First-principles data

compound, symmetry, case, method, result, experiment
triclinic C₈H₆F₃NO, No. 2, under 4.5 GPa, r2SCAN+D3(BJ)-ATM, calculated smallest direct gap 3.316 eV, -
monoclinic Y₃Al₃Ta₂O₁₄, No. 5, -, DFT (r2SCAN), formation energy -3.39 eV per atom, -
monoclinic ordered Ti₂Te₂.₅S₀.₅, No. 12, at the lattice parameters of Zr₄Te₅S, DFT (r2SCAN), density of states within about 0.2 eV of the Fermi level 0.570 states/eV per atom, -
C18H16N2O4, P-1, at 1.5 GPa, r2SCAN+D3(BJ), lattice constant a 5.657 Å; lattice constant b 7.462 Å; lattice constant c 8.496 Å; density 1.585 g/cm³; mean distance to the nearest neighbour 1.123 Å; shortest distance from H to its first shell of neighbours 1.061 Å, "C18H16N2O4 (P-1): a = 5.741, b = 8.219, c = 8.838 Å (single crystal, 293 K, single-crystal X-ray diffraction, on the paper's own axes)"